HSE06 run on monoclinic LiPaN2 in P2/m, No. 10 finished: theoretical least direct gap = 3.16 eV
r²SCAN run on tetragonal BeZnGa4SnGeP8 in P-42_1m, No. 113 finished: theoretical least direct gap = 1.27 eV
HSE06 run on SrCaMn2O6 in P21/m finished: theoretical least direct gap = 2.18 eV
B3LYP run on Y2O2(O2) in P3121 finished: theoretical least direct gap = 6.28 eV, density = 5.09 g/cm³, energy above competing phases = 34 meV/atom
HSE06 run on tetragonal Cd9O2S7 in P-4m2, No. 115 finished: theoretical least direct gap = 1.30 eV, theoretical band gap with spin-orbit coupling = 1.28 eV
HSE06 run on monoclinic ordered In0.8Ga0.2N in P2_1, No. 4 finished: theoretical least direct gap = 0.94 eV, theoretical band gap with spin-orbit coupling = 0.94 eV; vs observed: In0.8Ga0.2N (alloy, P63mc): band gap 0.98 eV (film, 10 K, photoluminescence)
HSE06 run on hexagonal LiCuS in P6_3/mmc, No. 194 finished: theoretical least direct gap = 2.07 eV
HSE06 run on tetragonal Sr5Cd3Sb3F7 in P4/nmm, No. 129 finished: theoretical least direct gap = 1.67 eV, theoretical band gap with spin-orbit coupling = 1.45 eV
HSE06 run on monoclinic CdIn3GeN5 in P2_1, No. 4 finished: theoretical least direct gap = 1.11 eV, theoretical band gap with spin-orbit coupling = 1.11 eV
HSE06 run on monoclinic Tl2Ge2O7 in P2_1/c, No. 14 finished: theoretical least direct gap = 2.34 eV, theoretical band gap with spin-orbit coupling = 2.00 eV
HSE06 run on rhombohedral Hg3AlTe3Br3 in R3, No. 146 finished: theoretical least direct gap = 2.11 eV, theoretical band gap with spin-orbit coupling = 1.86 eV
r²SCAN run on triclinic YBiHf2O8 in P1, No. 1 finished: theoretical least direct gap = 1.95 eV
HSE06 run on tetragonal Mg3Al2SnTe8 in P-4, No. 81 finished: theoretical least direct gap = 1.35 eV, theoretical band gap with spin-orbit coupling = 1.09 eV
r²SCAN run on tetragonal Cu2Mg3S4 in P4_2/nmc, No. 137 finished: theoretical least direct gap = 1.23 eV
HSE06 run on tetragonal MgV3O4 in P-4m2, No. 115 finished: theoretical least direct gap = 3.16 eV
HSE06 run on trigonal MgBe2N2 in P-3m1, No. 164 finished: theoretical least direct gap = 6.61 eV